First-principles data

[MACE-MPA-0 (machine-learned potential)] LiHgAs3O6 (space group R3): formation energy per atom = -1.2 eV per atom
[DFT (PBEsol)] Pd3P (space group I-4) (remark: doubtful: it includes the strain energy of another functional's geometry): formation energy per atom = -0.5 eV per atom
[DFT (PBE)] ErCr4Ga8 (space group I4/mmm): formation energy per atom = -0.1 eV per atom
[vdW-DF-cx] barium sulfide (space group P6_3/mmc), started as wurtzite: formation energy per atom = -2.2 eV per atom [lab value: BaS (NaCl type (B1), Fm-3m): formation enthalpy -440 kJ/mol (298 K)]
[MACE-MPA-0 (machine-learned potential)] TiSiC2 (space group P3m1): formation energy per atom = -0.1 eV per atom
[DFT (PBE)] Mg2Pb2Se3Te (space group P3m1): formation energy per atom = -0.7 eV per atom
[DFT (PBE)] CuAlF4 (space group Cmmm): formation energy per atom = -2.6 eV per atom
[PBE+U] CdNi3Sn4O12 (space group Im-3): formation energy per atom = -1.7 eV per atom
[PET-OMat-S (machine-learned potential)] PbCdSeTe (space group Pmm2): formation energy per atom = -0.4 eV per atom
[DFT (PBE)] Ta3Nb3CN5 (space group Cm) (remark: doubtful: it includes the strain energy of another functional's geometry): formation energy per atom = -1.2 eV per atom
[DFT (LDA)] PtNi3Ge2Si2 (space group Pm) (remark: doubtful: it includes the strain energy of another functional's geometry): formation energy per atom = -0.5 eV per atom
[DFT (PBEsol)] NaTlSe2 (space group I-4m2): formation energy per atom = -0.3 eV per atom
[SevenNet-l3i5 (machine-learned potential)] diopside (calcium magnesium metasilicate) (space group C2/c): formation energy per atom = -2.9 eV per atom [lab value: formation enthalpy -3201.5 kJ/mol (diopside, 298.15 K)]
[DFT (LDA)] MoReSTe3 (space group P3m1) (remark: doubtful: it includes the strain energy of another functional's geometry): formation energy per atom = -0.2 eV per atom
[DFT (r2SCAN)] AgCuPdSn (space group Pm): formation energy per atom = -0.1 eV per atom
[PBE+D4] α-silicon nitride (remark: doubtful: it includes the strain energy of another functional's geometry): formation energy per atom = -1.2 eV per atom [lab value: formation enthalpy -828.7 kJ/mol (powder, 298.15 K, fluorine combustion calorimetry)]